Simulation summary

| compound | symmetry | system | theory | remark | result | experiment |
|---|---|---|---|---|---|---|
| PdPtSe2S2 | Pc | - | rev-vdW-DF2 | - | frequency of the lowest Γ-point optical mode (negative values denote imaginary frequencies) 12.64 cm^-1 | - |
| GaAlN2 | P-4m2 | (1 0 0) face, 7.9-Å-thick slab | r2SCAN+D3(BJ) | - | calculated electronic band gap 2.28 eV | - |
| AlB2N2P | Imm2 | (1 0 0) face, 6.4-Å-thick slab | DFT (PBEsol) | - | N(E) within ~0.2 eV of EF 0.079 states/eV per atom | - |
| In5GaTe2Se4 | Cm | sheet, 2 layers | HSE06@PBE | - | calculated electronic band gap 1.34 eV | - |
| In2SbAs | P-4m2 | - | DFT-LDA | doubtful: it includes the strain energy of another functional's geometry | excess enthalpy over a mechanical mixture of F-43m InSb and F-43m InAs 21.32 meV/atom | - |
| lithium gallium sulfide | Pmn21 | neutral S vacancy (V_S) (next to 3 Ga and 1 Li), 32-atom supercell | HSE06@PBE | - | calculated largest eigenvalue gap in the neighborhood of the Fermi level 2.587 eV; calculated E_gap (HOMO-LUMO) 2.587 eV | undoped LiGaS2 (orthorhombic Pna21): band gap 4.15 eV (single crystal, optical absorption) |
| PdTiSi2 | Pmn21 | (1 0 0) face, 5.9-Å-thick slab | DFT (PBE) | - | WF 4.61 eV | - |
| SnCs2Br5Cl | I4mm | - | DFT-LDA | - | calculated electronic band gap 0.94 eV | - |
| zinc-blende SiGe | F-43m | (110) surface, 11.9 Å film, hydrogen-capped | PET-OMat-S (machine-learned potential) | - | γ (relative to bulk and molecular H2) 0.159 J/m² | - |
| calcium fluoride | Fm-3m | (1 1 1) face, 12.5-Å-thick slab | DFT (PBEsol) | - | average nearest-neighbour interatomic distance 2.342 Å; film thickness measured between the outermost atomic centers 11.00 Å; smallest interatomic separation 2.335 Å | - |
| Sn3Ge2 | P4/mbm | (100) surface, 12.0 Å film | DFT (PBE) | - | surface energy σ 0.32 J/m² | - |
| Sb4Se3TeS2 | Cm | - | hybrid DFT (HSE06) | doubtful: it includes the strain energy of another functional's geometry | excess enthalpy over a mechanical mixture of P-1 Sb4Se3Te3 and P-1 Sb4Se3S3 -7.744 meV/atom | - |
| Al2GaInSb4 | Amm2 | Sn-on-Ga substitution (Sn_Ga), site fraction 1/4 | SCAN | doubtful: it includes the strain energy of another functional's geometry | substitutional energy 0.83 eV | - |
| SnSSe | P-3m1 | freestanding sheet, 2 monolayers | PBE+D3(BJ) | - | average nearest-neighbour interatomic distance 2.642 Å; height difference Δz between the highest and lowest atoms 8.890 Å; mean spacing of neighbouring layers 5.762 Å | - |
| NbSi2C3 | P3m1 | B-on-C substitution (B_C) (next to 1 Nb and 3 Si), site fraction 1/12 | RPBE | - | N(E) within ~0.4 eV of EF 0.324 states/eV per atom | - |
| cubic SrHfO3 | Pm-3m | - | DFT (PBE) | - | longitudinal sound speed in the polycrystalline material 6.356 km s⁻¹; S-wave velocity of the polycrystalline material 3.679 km s⁻¹; Debye temperature from elastic constants 500.1 K | SrHfO3 (orthorhombic perovskite, Pnma): longitudinal speed of sound 6118 m/s (ceramic, 298 K, 91% dense, ultrasonic pulse-echo), transverse speed of sound 3531 m/s (ceramic, 298 K, 91% dense, ultrasonic pulse-echo), Debye temperature 490 K (ceramic, from elastic constants, 91% dense, ultrasonic pulse-echo) |